Computed values

Within PBEsol+D3(BJ), InAlK2Te4 (I-42m) is found to have an electron effective mass of 0.28 m_0.
GeSc2Te4 (I-4m2) was studied in PET-MAD-S 1.6 (machine-learned potential), where its mean atomic volume equals 29.5 Å³/atom.
Within DFT-LDA, Zr substituting for In in corundum-type In2O3 (R-3c) (1 in 12) (remark: doubtful: it includes the strain energy of another functional's geometry) is found to have an energy of substitution of -4.20 eV.
Within RPBE, the (11-20) surface of ferroelectric LiTaO3 (R3c) (10.3 Å film) is found to have a VBM depth below vacuum of 6.46 eV.
RuSrO3 (I4/mcm) was studied in HSE06 hybrid DFT, where its largest atomic spin magnetic moment equals 1.136 Bohr magnetons. Experiment gives RuSrO3 (Pnma) an ordered moment of 1.4 μB (for Ru, at a low temperature, by neutron diffraction, on a powder).
Within DFT (PBEsol), palladium at the nickel position (Pd_Ni) (site 4 of 4) in Ni7Pt (C2/m) (with 7.14% palladium) is found to have a unit cell dimension a of 8.735 angstrom, a b-axis length of 5.043 angstrom, a cell parameter along the c axis of 4.359 angstrom, an average bond length at the dopant site (12 nearest neighbors) of 2.560 angstrom and a ΔV/V (per-atom volumes) of 2.398 %.
Within DFT (PBE), AgTi2(101) (I4/mmm) (d_slab = 11.4 Å) is found to have an average DOS within approximately ±0.2 eV of the Fermi level of 1.106 states/eV per atom.
Ge2C3 (R3m) was studied in r2SCAN meta-GGA (remark: doubtful: it includes the strain energy of another functional's geometry), where its formation energy from the elements equals 0.81 eV per atom.
ζ-Fe2N-type W2C was studied in LAK, where its average DOS within approximately ±0.4 eV of the Fermi level equals 0.459 states/eV per atom.
Within DFT-LDA, Fe2CoNi (Cm) (remark: doubtful: it includes the strain energy of another functional's geometry) is found to have a formation energy from the elements of 0.09 eV per atom.
ZnMgY4Se8 (F-43m) was studied in PET-OMAD-S (machine-learned potential), where its formation energy from the elements equals -1.60 eV per atom.
NiIrSi2(100) (Pmn21) (d_slab = 3.5 Å) was studied in DFT (PBE), where its average nearest-neighbor distance equals 2.245 angstrom, its height difference between the highest and lowest nuclei in the film equals 1.814 angstrom and its shortest interatomic distance equals 2.223 angstrom.